DFT results

We ran DFT (PBEsol) on K$_{2}$Zn$_{6}$O$_{7}$ (potassium zinc oxide) [P4$_{2}$/mnm, tetragonal] ((001) biaxial strain, ε = -2.4%) and found that its mean electron effective mass is 0.23 m_e.
We ran PBE+D3(BJ) on ordered In$_{0.5}$Ga$_{0.25}$Al$_{0.25}$N [Pm, monoclinic] (remark: doubtful: it includes the strain energy of another functional's geometry) and found that its formation energy is -0.49 eV/atom.
We ran DFT (PBEsol) on Sr2NiMoO6 [Fm-3m] (+2% biaxial strain in the (001) plane, other dimensions held) and found that its net magnetic moment is 0.20 μB/atom.
We ran MACE-MPA-0 (machine-learned potential) on GeCSi2O8 [C2] (remark: without LO-TO splitting) and found that its highest zone-center phonon frequency is 1114 cm-1.
We ran PET-OMat-S (machine-learned potential) on Cs2PdC2 [P-3m1] (remark: without LO-TO splitting) and found that its highest zone-center phonon frequency is 1829 cm-1. Experiment gives it a highest zone-centre phonon of 1841 cm⁻¹ (powder, Raman).
We ran DFT (PBE) on GaAl$_{2}$N$_{3}$ (gallium aluminum nitride) [Cm, monoclinic] (uniaxial ε_[100] = +3%, ε$_{⊥}$ = 0) and found that its mean distance to the nearest neighbour is 1.928 Å, its shortest distance from Al to its first shell of neighbours is 1.912 Å and its longest distance from Al to its first shell of neighbours is 1.956 Å.
When cubic SrF$_{2}$ [Fm$\bar{3}$m, cubic] is calculated with rev-vdW-DF2 (remark: doubtful), the hole mass (harmonic mean over directions) is 2.211 m_e.
We ran DFT (PBE) on KLuS2 [R-3m] and found that its lattice constant a is 3.976 Å, its lattice constant c is 22.07 Å, its density is 4.588 g/cm³ and its mean distance to the nearest neighbour is 2.839 Å. Measurements on it find a = 3.949 Å (X-ray diffraction).